In the lab, SnS2 (P-3m1) shows a band gap of 2.27 eV (monolayer).
Task: estimate the PBE0@PBE result for an ultrathin sheet of berndtite (stannic sulfide) (space group P3̄m1) (4-layer slab).
Answer: calculated band gap 2.76 eV

Experiment gives bulk InGaS3 (P61) a band gap of 2.73 eV (imaging spectroscopic ellipsometry).
Q: What does HSE06@PBE give for InGaS₃ (010) (space group Cm) (slab thickness = 3.8 Å)?
A: The calculated band gap is 3.29 eV.